First-principles data

[r²SCAN+U] CoMn2O6 (space group C2/m): formation energy per atom = -1.5 eV atom⁻¹
[HSE06 hybrid DFT] CsBi₂CuS₄ (space group R3m, #160): calculated direct band gap = 0.73 eV
[r²SCAN+rVV10] KScS2 (space group P63/mmc): calculated density = 2.71 g/cm^3, E_coh = 4.88 eV atom⁻¹
[HSE06 hybrid DFT] Cs4KLiGa2F12 (space group R-3m): calculated direct band gap = 8.69 eV
[r²SCAN+rVV10] Cr₂SiO₄ (space group I4₁/amd, #141): calculated VBM–CBM gap = 0.8 eV
[HSE06 hybrid DFT] TlCdF₃ (space group Amm2, #38): calculated VBM–CBM gap = 5.3 eV
[r2SCAN meta-GGA] UPt₂ (space group I4/mmm, #139): atomic volume = 20 Å3/atom; vs lab value: UPt2 (Cmcm): volume = 18.61 Å³/atom (diffraction)
[an optimally tuned hybrid with spin-orbit coupling] CdInAlSe4 (space group I-4): calculated VBM–CBM gap = 2.7 eV
[r2SCAN meta-GGA] Ti₂ReB₃ (space group Cmcm, #63): atomic volume = 10 Å3/atom
[r2SCAN meta-GGA] BaSi₃ (space group I4/mmm, #139): atomic volume = 22 Å3/atom
[PBE linear response, Monte Carlo] Fe₅Al₄ (space group I4/mmm, #139), transition: Curie: T_C (linear response) = 661 K
[r2SCAN meta-GGA] Eu3BeON2 (space group P4/mmm): net magnetic moment μ = 3.0 μB/atom